DFT results

DD-r2SCANH with spin-orbit coupling predicts that Ga₃AlO₆ in P-1 has a computed bandgap of 6.13 eV. When Al0.5Ga1.5O3 (alloy, monoclinic beta, C2/m) is measured, the band gap is 5.15 eV (film, XPS energy loss onset). r²SCAN predicts that CaMg4Zn2 in Cmmm has a bulk modulus of 42 GPa. r²SCAN gives ThCu₂Ga₃ in P6/mmm an average volume per atom of 16.9 Å³ per atom. r²SCAN gives Sc₄SbS₂ in Cmcm a surface energy of the most stable facet and termination of 0.79 J/m2 and a Φ (lowest-energy face, lowest-energy termination) of 3.34 eV. the Bethe-Salpeter equation (on r2SCAN's bands) gives Mg₃SeS₂ in Cc (gap: HSE06) a BSE-calculated electron–hole binding energy of the lowest-lying spin-singlet exciton of 0.240 eV, a splitting between the lowest singlet and the lowest bright exciton of 0.000 meV, an energy of the first non-dark singlet exciton relative to the lowest singlet of 0.000 meV, a first bright exciton's total oscillator strength of 0.79 per nm³ and an oscillator strength f of the lowest-energy bright exciton, maximized over light polarization of 2.4 per nm³. RPBE gives ZrMoSi in Pnma (remark: −2.57 eV on another face) a CO adsorption energy using the revised PBE functional of Hammer, Hansen and Nørskov of -1.967 eV. r²SCAN predicts that Hf₂Zr₃Ti in P-6m2 has a total magnetic moment per atom of 0.00 Bohr magnetons per atom. r²SCAN gives Sc₂Ti₂O₇ in Fd-3m a lowest optical phonon frequency at Γ of -122 cm⁻¹ and a highest zone-centre vibrational wavenumber excluding the longitudinal-optical (LO) shift of 836 cm⁻¹. r2SCAN+rVV10 predicts that SnTe₅ in P-3m1 has a modulus of elasticity in shear of 12 GPa and a Young's modulus E of 31 GPa. r2SCAN+U+rVV10, quasi-harmonic to first order predicts that Ni₂SbAsO₆ in P-1 has an average linear thermal expansion coefficient at 300 K (r2SCAN+U) of 8.6 ppm/K, a linear expansion coefficient α averaged over 300–1000 K using r2SCAN with a Hubbard U correction of 10.0 ppm/K, a r2SCAN+U Grüneisen parameter γ at 300 K of 1.08 and an αK_T at 300 K from r²SCAN+U of 3.16 MPa/K. GGA-PBEsol predicts that the W₂₄Mo₇Sn(331) surface in Fm-3m has an E_surf of 3.46 J/m2. r²SCAN predicts that the LaFeGe₃(112) surface in I4mm has an E_surf of 1.02 J/m2. r²SCAN gives the La₂Ni₄ZnSi₃(112) surface in P-4m2 (remark: on (112), O next to La, H to La, Ni and Zn) a DFT-r2SCAN energy of side-by-side H₂O dissociation products of -1.35 eV. HSE06's gap, shifted by Allen-Heine-Cardona theory (r2SCAN) and a learned potential's expansion (of a structure that only it relaxed) predicts that NaCl-type SrO has a renormalised energy gap at 300 K based on r2SCAN phonons of 4.40 eV. RPBE gives the Ti₄CN₃(01-18) surface in R-3m a CO adsorption energy using the revised PBE functional of Hammer, Hansen and Nørskov of -0.507 eV. r²SCAN predicts that LuCoO₃ perovskite has a density of 9.44 g/cm^3, an energy above the lowest-energy combination of other phases of 19 meV per atom and a cohesive energy E_c of 6.10 eV per atom.